r²SCAN run on La3AgGeS7 [P63] finished: elastic constant (C11) = 108 GPa, elastic constant (C12) = 37.0 GPa, elastic constant (C13) = 47.2 GPa, elastic constant (C33) = 109 GPa, elastic constant (C44) = 33.8 GPa
r²SCAN run on ScBiO3 [R3m] finished: elastic constant (C11) = 187 GPa, elastic constant (C12) = 83.0 GPa, elastic constant (C13) = 41.9 GPa, elastic constant (C33) = 133 GPa, elastic constant (C44) = 28.7 GPa, elastic constant (C14) = -6.9 GPa
r2SCAN+U and HSE06 run on MnSr2Ge2O7 melilite finished: elastic constant (C11) = 122 GPa, elastic constant (C12) = 73.3 GPa, elastic constant (C13) = 51.6 GPa, elastic constant (C33) = 130 GPa, elastic constant (C44) = 25.3 GPa, elastic constant (C66) = 40.2 GPa
r²SCAN run on WO3 [P212121] finished: elastic constant (C44) = 57.2 GPa, elastic constant (C55) = 63.4 GPa, elastic constant (C66) = 41.9 GPa
r²SCAN run on Ag4CdGe2S7 [Cc] finished: elastic constant (C44) = 13.1 GPa, elastic constant (C55) = 19.6 GPa, elastic constant (C66) = 12.8 GPa, elastic constant (C15) = 4.6 GPa, elastic constant (C25) = -2.5 GPa, elastic constant (C35) = 5.1 GPa
r²SCAN run on K3VO8C [Cm] finished: elastic constant (C11) = 42.2 GPa, elastic constant (C12) = 18.4 GPa, elastic constant (C13) = 22.8 GPa, elastic constant (C22) = 58.2 GPa, elastic constant (C23) = 26.3 GPa, elastic constant (C33) = 57.2 GPa
r²SCAN run on defect chalcopyrite Ga2CdS4 finished: elastic constant (C11) = 63.6 GPa, elastic constant (C12) = 28.8 GPa, elastic constant (C13) = 37.0 GPa, elastic constant (C33) = 60.0 GPa, elastic constant (C44) = 34.8 GPa, elastic constant (C66) = 30.1 GPa
r²SCAN run on ZnCu2GeTe2S2 [C2] finished: elastic constant (C44) = 40.7 GPa, elastic constant (C55) = 28.3 GPa, elastic constant (C66) = 44.3 GPa, elastic constant (C15) = -11.2 GPa, elastic constant (C25) = 2.3 GPa, elastic constant (C35) = 10.9 GPa
r²SCAN run on CrLiRbO4 [P31c] finished: elastic constant (C11) = 44.4 GPa, elastic constant (C12) = 25.1 GPa, elastic constant (C13) = 22.8 GPa, elastic constant (C33) = 68.0 GPa, elastic constant (C44) = 20.9 GPa, elastic constant (C15) = 3.6 GPa
r2SCAN and HSE06 run on ScGd3O6 [Cmc21] finished: elastic constant (C11) = 229 GPa, elastic constant (C12) = 92.7 GPa, elastic constant (C13) = 83.4 GPa, elastic constant (C22) = 251 GPa, elastic constant (C23) = 69.0 GPa, elastic constant (C33) = 310 GPa
r²SCAN run on Ni4TiHf2Sb4 [I-42m] finished: elastic constant (C11) = 222 GPa, elastic constant (C12) = 74.5 GPa, elastic constant (C13) = 72.0 GPa, elastic constant (C33) = 224 GPa, elastic constant (C44) = 66.8 GPa, elastic constant (C66) = 72.7 GPa
r²SCAN run on AlNbO4 [Pnc2] finished: elastic constant (C11) = 405 GPa, elastic constant (C12) = 167 GPa, elastic constant (C13) = 96.0 GPa, elastic constant (C22) = 383 GPa, elastic constant (C23) = 165 GPa, elastic constant (C33) = 291 GPa
r²SCAN run on Mg4B6O12S [I-43m] finished: elastic constant (C11) = 267 GPa, elastic constant (C12) = 131 GPa, elastic constant (C44) = 86.9 GPa
r2SCAN+U and HSE06 run on SnMnNi2O6 [R3] finished: elastic constant (C11) = 346 GPa, elastic constant (C12) = 148 GPa, elastic constant (C13) = 143 GPa, elastic constant (C33) = 306 GPa, elastic constant (C44) = 115 GPa, elastic constant (C14) = -5.3 GPa
r²SCAN run on Sc4Y3LaO12 [Pm] finished: elastic constant (C44) = 103 GPa, elastic constant (C55) = 84.5 GPa, elastic constant (C66) = 83.5 GPa, elastic constant (C15) = 8.4 GPa, elastic constant (C25) = -1.9 GPa, elastic constant (C35) = 2.2 GPa
r²SCAN run on 3C-SiC [F-43m] finished: elastic constant (C11) = 414 GPa, elastic constant (C12) = 135 GPa, elastic constant (C44) = 261 GPa [observed: C11 390 GPa (cubic), C12 142 GPa (zinc blende (3C, beta), quoted earlier experiment), C44 236 GPa]